First-principles data

## rubidium chromium fluoride (Rb2CrF6) (Fm-3m)
DFT-PBE results
calculated density: 3.35 g/cm^3
E_coh: 4.16 eV atom⁻¹

## NaScF4 (I41/amd)
DFT (r2SCAN) results
calculated density: 3.50 g/cm^3
E_coh: 5.25 eV atom⁻¹

## Li3Mo2N4 (Pmc21)
DFT (r2SCAN) results
net magnetic moment μ: 0.0 Bohr magnetons per atom

## Zr-In compound Zr2In (P63/mmc)
the RPA on formation and cohesion (on PBEsol's orbitals) results
cohesive energy E_coh from ACFDT-RPA: 5.10 eV atom⁻¹

## Fe2VSi (Fm-3m), no spin
DFT (r2SCAN) results
V/N: 11 Å³ per atom
lab value: Fe2VSi (Fm-3m): volume = 11.15 Å³/atom (diffraction)

## vanadium manganese antimonide (VMn2Sb3) (P6322)
DFT (r2SCAN) results
largest atomic magnetic moment: 3.95 Bohr magnetons
spontaneous magnetization: 0.88 T
unsigned degree of spin polarisation at EF: 36 %
lowest energy among non-FM spin configurations, referenced to FM: 23 meV per magnetic atom

## GeHf2O6 (P42/mnm)
DFT-PBE results
formation enthalpy: -2.8 eV atom⁻¹

## ilmenite-type MnNiO3 (R-3), start: r²SCAN
spin-polarised G0W0@r²SCAN (with PBE+U's spin-orbit coupling added) results
spin–orbit-corrected G₀W₀(r²SCAN) bandgap: 2.42 eV
CBM exchange splitting Δex (G₀W₀/r²SCAN + SOC): 0.09 eV
spin-orbit-corrected offset of the lowest empty d level above EC in single-shot GW starting from r2SCAN: 0.00 eV

## RbBaBi (P63/mmc)
r²SCAN+rVV10 results
compression modulus: 23 GPa

## Li6NbPS8 (F-43m)
DFT (r2SCAN) results
calculated density: 1.60 g/cm^3
energy above the lowest-energy combination of other phases: 30 meV/atom
E_coh: 3.87 eV atom⁻¹

## BiClTe (P-3m1)
r²SCAN+rVV10 results
V/N: 33 Å³ per atom

## INZr (Pmmn)
DFT-PBE results
formation enthalpy: -1.4 eV atom⁻¹